Within HISS+SOC, the (010) PSc₃Te surface in P2₁/m, monoclinic (7.8 Å film) is found to have a computed band gap of 0.00 eV.
the (101̄1) AlCo₂Cu₂ surface in R3̄m, rhombohedral (6.6 Å film) was studied in hybrid DFT (HSE06), where its computed band gap equals 0.00 eV.
Br₆Cd₂H₆SSe in P1, triclinic was studied in HSE06+D3(BJ), where its computed band gap equals 3.67 eV.
Within DFT-PBEsol, the (010) Au₂Y₃Zn₃ surface in Cmcm, orthorhombic (10.3 Å film) is found to have a computed band gap of 0.00 eV.
Within DFT (r2SCAN), a film, in (112̄0) orientation, of AlW₂ (about 13 Å thick ({110} on the underlying cubic axes), with Ge for the outermost Al) is found to have a computed band gap of 0.00 eV.
AuPdScZn in F4̄3m, cubic was studied in HISS+SOC, where its computed band gap equals 0.00 eV.
Within WC, cubic double perovskite CrNbO₆Sr₂ (remark: not the ground state) is found to have a computed band gap of 0.53 eV. In the lab, it shows a band gap of 2.36 eV (diffuse reflectance).
Within DFT (r2SCAN), Cd₂Hg₄S₃Se₃ in P1, triclinic (remark: doubtful: the gap is so narrow that the bands may be crossed or inverted) is found to have a computed band gap of 0.08 eV.
the (100) FeSi₂Ti₂ surface in P4/mbm, tetragonal (12.0 Å film) was studied in r2SCAN+rVV10 (remark: doubtful), where its computed band gap equals 0.00 eV.
Within HISS+SOC, FIRb in I4/mmm, tetragonal is found to have a computed band gap of 2.71 eV.
In5GeSe2S2 in C2/m was studied in AM05, where its computed band gap equals 0.00 eV.
Within HSEsol, BaAg2Al2 in P4/nmm is found to have a computed band gap of 0.00 eV.
The (110) surface of HfMnIrRh in F-43m (8.9 Å film) was studied in hybrid DFT (HSE06), where its computed band gap equals 0.00 eV.
BaCaMgMoO6 in F-43m was studied in r2SCANh, where its computed band gap equals 3.25 eV.
Within HSE06+D3, ILaTl in P3̄m1, trigonal is found to have a computed band gap of 0.53 eV.
Within hybrid DFT (HSE06), a (0001) film of CrAl3 (about 9 Å thick, with Ga for the outermost Al) is found to have a computed band gap of 0.00 eV.
Within r2SCAN+D3(BJ)-ATM, As₅La₈S₃ in R3̄m, rhombohedral is found to have a computed band gap of 0.00 eV.
Within DFT (r2SCAN), the (112̄0) ordered In₀.₅Ga₀.₅P₀.₅Sb₀.₅ surface in P3m1, trigonal (8.4 Å film) is found to have a computed band gap of 1.20 eV.
CsGaHg₂Te₄ in I222, orthorhombic was studied in HSEsol, where its computed band gap equals 1.99 eV.
S₆TaW₂ in Cm, monoclinic was studied in HSE06+D3(BJ), where its computed band gap equals 0.00 eV.
FePd₃Ti₄ in P4/mmm, tetragonal was studied in HSE12s, where its computed band gap equals 0.00 eV.
The (100) surface of Ca2CdSbBi in Cmc21 (9.3 Å film) was studied in HISS, where its computed band gap equals 0.82 eV.
Au₄Pt₅ in I4/mmm, tetragonal was studied in hybrid DFT (HSE06), where its computed band gap equals 0.00 eV.
Bi₇Hf₄Sb in I4̄2m, tetragonal was studied in hybrid DFT (HSE06), where its computed band gap equals 0.00 eV.
Within optB88-vdW, PtCuBi2 in P-3m1 is found to have a computed band gap of 0.00 eV.
Within HSE12s+SOC, Al₂LaSi₂ in Fmmm, orthorhombic is found to have a computed band gap of 0.00 eV.
BTe₄Zr₄ in C2/m, monoclinic was studied in hybrid DFT (HSE06), where its computed band gap equals 0.00 eV.
the (110) As₂BaCaZn surface in Cmc2₁, orthorhombic (4.2 Å film) was studied in TM, where its computed band gap equals 1.34 eV.
The (100) surface of MgHg2Zn2Te5 in I-4m2 (8.9 Å film) was studied in hybrid DFT (HSE06), where its computed band gap equals 1.73 eV.
Within hybrid DFT (HSE06), F₃MoNa₃O₃ in R3, rhombohedral is found to have a computed band gap of 5.69 eV.
the (101̄1) NiPd₂Sn₄ surface in R3̄m, rhombohedral (10.8 Å film) was studied in hybrid DFT (HSE06), where its computed band gap equals 0.00 eV.
Within DFT (r2SCAN), In₂Ti₃ in R3̄m, rhombohedral is found to have a computed band gap of 0.00 eV.